DFT results

Calculations on LaPtBiO6 (P312) with DFT-PBEsol yield a bulk modulus K of 132 GPa.

Calculations on BaSbAs (Cmmm) (at 4.5 GPa) with MVS (remark: doubtful) yield a density of states within about 0.2 eV of the Fermi energy of 0.281 states/eV per atom.

Calculations on CoPt2 (Immm) with MACE-MPA-0 (machine-learned potential) yield an atomic volume of 14 Å^3/atom.

Calculations on KAg2PSe4 (I-42m) with PBEsol+D3(BJ) yield a heat of formation of -0.3 eV per atom.

Calculations on AlAuNb (P-6m2) with DFT-r2SCAN yield an in-plane ρλ product of 15.88 10⁻¹⁶ Ω m² and a ρλ along the c-axis of 19.10 10⁻¹⁶ Ω m².

With DFT-HSE06, we obtain for Zn2ScNO2 (Cmc21) (remark: without LO-TO splitting) a highest phonon wavenumber at q = 0 (without LO–TO splitting) of 620 1/cm.

Calculations on C2Ti2V (R-3m) with DFT-PBEsol yield a density of states within about 0.2 eV of the Fermi energy of 0.714 states/eV per atom, an orientationally averaged unscreened plasma frequency of 3.669 eV, an ω_p (basal plane) of 3.782 eV, an intraband plasma frequency ω_p (E ∥ c) of 3.430 eV, an orientationally averaged ρλ figure of merit of 11.08 10⁻¹⁶ Ω m² and an in-plane ρλ product of 10.12 10⁻¹⁶ Ω m².

With r2SCAN+rVV10, we obtain for AlCoTi (I4mm) an atomic volume of 13 Å^3/atom.

With DFT-r2SCAN, we obtain for AlC2Hf4P (P-6m2) (cell parameters taken from Hf4InPC2) a mean nearest-neighbour distance of 2.448 Å and a mean distance between the aluminum site and the 12 closest atoms of 3.216 Å.

With DFT-PBEsol, we obtain for Al4Ir2MoNb (P-4m2) a heat of formation of -0.4 eV per atom.

Calculations on B2 CoGa (Pm-3m) with DFT-PBEsol yield a density of states within about 0.2 eV of the Fermi energy of 0.699 states/eV per atom and an average band velocity magnitude at E_F of 2.529 10⁵ m/s.

With r2SCAN+D4, we obtain for InGaTe2 (R-3m) a heat of formation of -0.3 eV per atom.

Calculations on Gd2AsO2 (I4/mmm) with r2SCAN+SOC yield a density of states within about 0.2 eV of the Fermi energy of 0.165 states/eV per atom, a maximum atom-resolved spin moment of 6.728 μB and a maximum absolute local orbital moment of 0.003 μB.

With PET-OMat-S+D3(BJ) (machine-learned potential), we obtain for Cd2Zn3SSe4 (R3m) a C44 of 18.07 GPa, a ν (Hill average) of 0.338, a speed of sound (longitudinal, polycrystalline) of 4.059 km s⁻¹, a transverse acoustic velocity v_T in polycrystalline form of 2.010 km s⁻¹ and a Θ_D (elastic) of 231.9 K.

Calculations on nickel monoaluminide (NiAl) (P3m1) with DFT-r2SCAN yield an atomic volume of 12 Å^3/atom. In the lab, NiAl (Pm-3m) shows a volume of 11.96 Å³/atom (diffraction).

Calculations on O5SbTa (P4/nmm) with DFT-PBEsol yield a G_H of 46.46 GPa, an E_VRH of 124.6 GPa, a C11 of 185.2 GPa, a C12 of 116.9 GPa and a C13 of 79.55 GPa.

With PET-OMat-S (machine-learned potential), we obtain for RuSi3Sr (I4mm) a G_H of 46.43 GPa, an E_VRH of 120.1 GPa, a C11 of 141.8 GPa, a C12 of 57.69 GPa, a C13 of 78.05 GPa and a C33 of 169.7 GPa.

With DFT-PBEsol, we obtain for Hg3Se2Te (C2) a lowest zone-center optical phonon frequency (negative if imaginary) of 24.44 1/cm.

Calculations on TiCuIn (P63/mmc) with SCAN+rVV10 yield an atomic volume of 16 Å^3/atom.

Calculations on CuSnZr (P-6m2) (cell parameters taken from ZrCuGa) with rev-vdW-DF2 yield a theoretical band gap of 0.0 eV.

With DFT-PBEsol, we obtain for zinc aluminum selenide (ZnAl2Se4) (P-42m) a ⟨ε_∞⟩ of 6.659, a direction-averaged n(0) of 2.580 and a birefringence (n_e − n_o) of 0.004.

Calculations on AsCsNa2 (R-3m) with DFT-r2SCAN yield an atomic volume of 34 Å^3/atom.

With DFT-PBEsol, we obtain for BaGe2Rh3 (P6/mmm) (remark: doubtful: the k-mesh, or the interpolation on it, may be too coarse) a density of states within about 0.2 eV of the Fermi energy of 0.267 states/eV per atom.

Calculations on CdO6SeTi (P312) with GW (G0W0@r2SCAN) yield a theoretical band gap of 3.5 eV.